Computed values

[r2SCAN] KSn2Cl5 (space group I4/mcm, #140), under an applied pressure of 2 GPa: lowest optical-branch frequency at the BZ center (negative for an imaginary mode) = 44.16 cm-1, direction-averaged optical dielectric constant = 4.290, orientationally averaged refractive index in the long-wavelength limit = 2.071, optical anisotropy Δn (n_e − n_o) = -0.277
[LAK] ordered Sn0.5Si0.5As (space group P3m1, #156): DOS within ~0.2 eV of E_F = 0.450 states/eV per atom, average band velocity magnitude at E_F = 6.060 10⁵ m/s
[r2SCAN] L10 NiFe (space group P4/mmm, #123), under uniaxial strain of +0.75% in the [001] direction: net spin moment = 1.77 Bohr magnetons per atom [experiment: unstrained Fe0.5Ni0.5 (alloy, Fm-3m): saturation moment per atom = 1.69 μB (experimental value quoted from Swartzendruber et al.)]
[MACE-MPA-0 (machine-learned potential)] AlB5As6 (space group Amm2, #38) (remark: doubtful: it includes the strain energy of another functional's geometry): formation enthalpy = 0.48 eV per atom
[HSE06@PBE] Pd3Nb2Se8 (space group Pbam, #55), (001) biaxial strain, ε = +2%: computed band gap E_g = 1.18 eV
[GW (G0W0 from PBE)] CuBr-IV (space group P4/nmm): computed lowest direct bandgap = 1.885 eV [experiment: CuBr (F-43m): band gap = 3.08 eV]
[MACE-MPA-0 (machine-learned potential)] Li2NbBiO6 (space group R3, #146) (remark: without LO-TO splitting): highest phonon wavenumber at q = 0 (without LO–TO splitting) = 675 cm-1
[AM05] L12 Ni3Fe (space group Pm-3m, #221): net spin moment = 1.16 Bohr magnetons per atom [experiment: saturation moment per atom = 1.2 μB (Cu3Au type, ordered, approximate)]
[PBEsol] Cs4Au6S5 (space group P31m), -0.5% uniaxial strain along [11-20]: computed lowest direct bandgap = 2.257 eV
[SevenNet-l3i5+D3(BJ) (machine-learned potential)] Pb2LaTaO6 (space group C2/m, #12) (remark: without LO-TO splitting): highest phonon wavenumber at q = 0 (without LO–TO splitting) = 735 cm-1
[BLYP] L10 CoNi: net spin moment = 1.14 Bohr magnetons per atom [experiment: CoNi (alloy, Fm-3m): saturation moment per atom = 1.235 μB (magnetic induction)]
[PBEsol] cubic GeTe, under an applied pressure of 2 GPa: lattice parameter along the a axis = 5.832 angstrom, mass density = 6.705 g/cc, average nearest-neighbour interatomic distance = 2.916 angstrom, mean distance d_avg of the 6 nearest atoms from the Te site = 2.916 angstrom [experiment: GeTe (Fm-3m) at ambient pressure: a = 5.986 Å (diffraction); GeTe (cubic, Fm-3m) at ambient pressure: density = 6.16 g/cm³ (298 K)]
[r2SCAN+D3(BJ)-ATM] fluorite ThO2: computed band gap E_g = 4.92 eV [experiment: band gap = 5.4 eV (fluorite (cubic), single crystal, spectroscopic ellipsometry)]
[MACE-MPA-0 (machine-learned potential)] HfZr2S6 (space group I4/mmm, #139): cell volume per atom = 20.4 Å^3/atom
[mBJ] Sn5S2Se3 (space group C2/m), on the lattice of Pb5S2Se3: computed band gap E_g = 0.00 eV
[PET-MAD-S 1.6 (machine-learned potential)] KLaC2O6 (space group Cm, #8), +3% biaxial strain parallel to (001), zero out-of-plane strain: strain energy per atom = 7.475 meV atom⁻¹, average in-plane stress (tensile positive) = 2.776 GPa
[revPBE] Ti2Sn2ReSe10, sheet: DOS within ~0.2 eV of E_F = 0.532 states/eV per atom, largest local spin magnetic moment μ_spin = 0.002 μ_B
[PBE] Pb2TiHfO6 (space group P4/mmm, #123) (remark: doubtful): m_e* = 0.74 mₑ
[r2SCAN] KIn2CSb (space group P4mm, #99), (001) biaxial strain, ε = +3%: lattice parameter along the a axis = 4.742 angstrom, c = 6.432 angstrom, mass density = 4.621 g/cc, average nearest-neighbour interatomic distance = 2.626 angstrom, distance from indium to the closest atom in its first coordination shell = 2.392 angstrom, longest In bond length in the first coordination shell = 2.392 angstrom
[GLLB-SC] PbSi4C5 (space group I-4, #82): hole eff. mass (directional harmonic avg.) = 0.535 mₑ
[r2SCAN] hexagonal close-packed Ir, under an applied pressure of 20 GPa: lattice parameter along the a axis = 2.692 angstrom, c = 4.364 angstrom, mass density = 23.31 g/cc, average nearest-neighbour interatomic distance = 2.679 angstrom, distance from iridium to the closest atom in its first coordination shell = 2.679 angstrom, longest Ir bond length in the first coordination shell = 2.692 angstrom [experiment: Ir (Fm-3m) at ambient pressure: density = 22420 kg/m³ (at STP)]
[PBE] GaS, sheet, +2.4% biaxial strain in its plane (remark: without LO-TO splitting): highest phonon wavenumber at q = 0 (without LO–TO splitting) = 341 cm-1
[HSEsol] HfSiC2 (space group P6_3mc, #186): computed band gap E_g = 1.63 eV
[PBE] NaAuAs (space group P63/mmc): DOS within ~0.2 eV of E_F = 0.611 states/eV per atom